According to r2SCAN+rVV10, Mg<sub>2</sub>CdTeS<sub>2</sub> (space group Cmc2<sub>1</sub>, #36) has a lattice thermal conductivity along the a axis at 300 K from the Boltzmann transport equation with r2SCAN of 5.18 W/(m K), a phonon thermal conductivity along b at 300 K from r²SCAN Boltzmann transport calculations of 5.32 W/(m K), a c-axis phonon thermal conductivity κ<sub>ph</sub> at T = 300 K (Boltzmann transport equation, r²SCAN meta-GGA) of 6.62 W/(m K), a mean free path above which phonons carry half of the heat at 300 K (Boltzmann transport, r²SCAN) of 142.1 nm, an isotopically pure average lattice thermal conductivity at 300 K (r2SCAN, BTE) of 5.84 W/(m K) and a 4ph scattering rate Γ<sub>4ph</sub> normalised by the total rate for heat-carrying modes at 300 K (BTE with r2SCAN force constants) of 14.7 %.
At the r2SCAN0 level, petzite Ag₃AuTe₂ shows a formation energy per atom of -0.2 eV atom⁻¹.
At the r2SCAN+rVV10 level, CdGa<sub>4</sub>Sb<sub>4</sub>Se (space group R3m, #160) shows a mean atomic volume of 28 Å³/atom.
According to DFT-r2SCAN, RuAsTe (space group P2<sub>1</sub>/c, #14) has a shear modulus μ of 93 GPa and an E of 225 GPa.
According to DFT-r2SCAN, Ru3GaGe2 (space group P4/mmm) has a r2SCAN plasma frequency of 6.44 eV, an electrical resistivity of a square nanowire 8 nm wide at 300 K (r2SCAN) of 17.0 μΩ cm, a phonon-limited resistivity at 77 K from the Ziman formula (r2SCAN) of 1.27 μΩ cm, an electron transport lifetime τ<sub>tr</sub> at 300 K (Drude model, r2SCAN) of 16.5 fs, a phonon-limited temperature coefficient of resistivity α (r2SCAN, 300 K) of 0.356 % per K and a ratio of the largest to the smallest principal resistivity calculated with r2SCAN of 1.18.
According to r2SCAN+rVV10, for the best-conducting or the mean polarisation, NaCd3 (space group Fm-3m) has a lowest plasmon energy for the most conductive or the average polarisation of 8.26 eV.
At the r2SCAN+rVV10 level, Mg4Te3S (space group P-43m) shows a magnetic moment per atom of 0.0 μ_B/atom.
At the r2SCAN+U+rVV10 level, Li<sub>3</sub>CuO<sub>2</sub>F<sub>2</sub> (space group Cmmm, #65) shows a calculated energy gap of 1.5 eV.
At the DFT-r2SCAN level, Cr<sub>4</sub>SiSe<sub>8</sub> (space group F-43m, #216) shows a mean atomic volume of 22 Å³/atom.
According to the Boltzmann equation for a metal (on r2SCAN's electron-phonon coupling, with PBEsol's spin-orbit correction), BiIn<sub>4</sub>Te<sub>3</sub> (space group I4/mmm, #139) has an electron mean free path λ at 300 K (r2SCAN, with any SOC correction) of 6.5 nm, an intrinsic (phonon-limited) resistivity ρ<sub>e</sub>-ph at T = 300 K (r²SCAN plus SOC correction, if any) of 24.67 μΩ cm, a r2SCAN resistivity of a square wire of width 8 nm at 300 K, including any spin-orbit correction of 34.6 μΩ cm, a Drude relaxation time at 300 K (r2SCAN, with any spin-orbit correction) of 6.3 fs, a resistivity anisotropy ρ<sub>max</sub>/ρ<sub>min</sub> (r2SCAN, with any spin-orbit correction) of 1.19 and a lowest principal value of ρ<sub>e</sub>-ph at 300 K from r2SCAN with any correction for spin-orbit interaction of 23.35 μΩ cm.
According to r2SCAN+rVV10, ordered Mg<sub>0.5</sub>Cd<sub>0.5</sub>Se (space group P-4m2, #115) has a largest principal value of the r2SCAN BTE lattice thermal conductivity tensor at 300 K of 7.21 W/(m K) and a relative increase in κ<sub>ph</sub> at T = 300 K with all elements monoisotopic (r²SCAN including dispersion forces) of 3.17 %.
According to DFT-r2SCAN, Ho<sub>6</sub>BiO<sub>12</sub> (space group R-3, #148) has a mean atomic volume of 14 Å³/atom.
At the DFT-r2SCAN level, the (110) surface plane of cubic strontium molybdate(IV) (space group Pm-3m, #221) shows a work function Φ of 3.7 eV.
At the strained cells' levels (r2SCAN, without spin-orbit coupling) level, Mg<sub>2</sub>CdS<sub>3</sub> (space group Cmc2<sub>1</sub>, #36) (temperature: 600, bands: hse06, carriers: electrons, doping: 19) shows an electron deformation potential of 3.2 eV.
According to r2SCAN+U+rVV10, VMoO<sub>5</sub> (vanadyl molybdate) (space group P4/n, #85) has a four-phonon contribution to the total scattering rate of heat-carrying phonons at 300 K (BTE, r2SCAN+U) of 7.5 % and a phonon mean free path at 50% cumulative lattice thermal conductivity at 300 K (BTE, r2SCAN+U) of 27.0 nm.
According to DFT-r2SCAN, zinc-blende CdS (space group F-43m) (remark: without LO-TO splitting) has an ω<sub>max</sub>(Γ) of 229 cm⁻¹. Experimentally, CdS (F-43m) has a highest zone-centre phonon of 246 cm⁻¹ (film, 4.1 nm, 100 K, in situ resonant Raman).